[r2SCAN meta-GGA] SrCaNb2O6 in Pmc21: computed band gap Eg = 0.00 eV
[r2SCAN+rVV10] MgAl2H8 in #3: net magnetization = 0.00 μ_B/atom
[r2SCAN meta-GGA] 1H-CaAlSi in P-6m2: D_calc = 2.36 g/cc, decomposition energy ΔEd (compound minus competing phases) = -3 meV atom⁻¹, crystal binding energy relative to isolated atoms = 3.89 eV atom⁻¹, density of states at the Fermi energy = 0.32 per eV per atom
[r2SCAN+rVV10] PdBrCl in #7: D_calc = 5.24 g/cc, decomposition energy ΔEd (compound minus competing phases) = 9 meV atom⁻¹, crystal binding energy relative to isolated atoms = 2.96 eV atom⁻¹
[r2SCAN meta-GGA] hexagonal TiB2, without spin polarization: B0 = 261 GPa; vs observed: TiB2 (P6/mmm): bulk modulus 247.5 GPa
[r2SCAN meta-GGA] BaAgPb in P63/mmc: net magnetization = 0.21 μ_B/atom
[HSE06 hybrid DFT] CaZn2N2 in P-3m1: computed band gap Eg = 1.95 eV; vs observed: band gap 1.9 eV (crystalline CaZn2N2, powder, 300 K, optical absorption)
[r2SCAN+rVV10] cubic K2ReCl6: D_calc = 3.45 g/cc, decomposition energy ΔEd (compound minus competing phases) = -108 meV atom⁻¹, crystal binding energy relative to isolated atoms = 3.60 eV atom⁻¹; vs observed: density 3.34 g/cm³ (298 K)
[r2SCAN meta-GGA] Mn3Rh4Al in #123: V/N = 13.8 Å³/atom
[r2SCAN meta-GGA] Y3Ge in Cmcm: computed band gap Eg = 0.00 eV
[r2SCAN meta-GGA] NaReO4 in #63: formation energy from the elements = -1.97 eV atom⁻¹; vs observed: NaReO4 (I41/a): formation enthalpy -1042 kJ/mol (298.15 K)
[HSE06 hybrid DFT] Sr2HfGeO6 in #87: computed band gap Eg = 6.40 eV
[GW (G0W0@HSE06)] Sr2OsH6 in #225: computed band gap Eg = 4.51 eV
[r2SCAN meta-GGA] SrBeSbH in #156: formation energy from the elements = -0.73 eV atom⁻¹
[r2SCANh] Ra2TiPoO6 in #99: V/N = 15.8 Å³/atom
[r2SCAN meta-GGA] SrHg in #227: shear modulus of elasticity = 14 GPa, E = 36 GPa
[r2SCAN meta-GGA] EuMnSi in #194: net magnetization = 0.00 μ_B/atom
[r2SCAN+rVV10] Tl2Ba2Se3 in #166: decomposition energy ΔEd (compound minus competing phases) = 19 meV atom⁻¹
[r2SCAN meta-GGA] BaPdB2O5 in C2: D_calc = 4.60 g/cc, decomposition energy ΔEd (compound minus competing phases) = 85 meV atom⁻¹, crystal binding energy relative to isolated atoms = 5.93 eV atom⁻¹
[r2SCAN meta-GGA] NiIr3AlSi3 in R3: net magnetization = 0.00 μ_B/atom
[r2SCAN meta-GGA] Tl2CdGeTe4 in #121: B0 = 23 GPa
[r2SCAN meta-GGA] Ni4PdPt in #123: V/N = 12.2 Å³/atom
[r2SCAN meta-GGA] PdHg in P-43m, no spin: formation energy from the elements = -0.08 eV atom⁻¹; vs observed: PdHg (P4/mmm): formation enthalpy -11.3 kcal/mol
[r2SCAN meta-GGA] ScNiSi3 in #65: formation energy from the elements = -0.64 eV atom⁻¹
[r2SCAN meta-GGA] UFeSi2 in #63: V/N = 16.2 Å³/atom
[r2SCAN+rVV10] SrMgScF7 in #36: formation energy from the elements = -4.14 eV atom⁻¹
[r2SCAN+U] MgCrO2 in #53: maximum magnetic moment on an individual atom = 2.95 μB, magnetisation μ0M = 0.00 T, energy advantage of parallel spin alignment over the best alternative arrangement = -40 meV per magnetic atom
[GGA-PBE] Sc4AuTe2 in #140: formation energy from the elements = -0.81 eV atom⁻¹
[GGA-PBE] CsAlO2 in #64: formation energy from the elements = -2.48 eV atom⁻¹
[r2SCAN+U+rVV10] Cs2CoVCl6 in Pmma: net magnetization = 0.00 μ_B/atom
[r2SCAN meta-GGA] PuNi4Cd in #216: net magnetization = 0.07 μ_B/atom
[GGA-PBE] VB4 in #71: V/N = 7.9 Å³/atom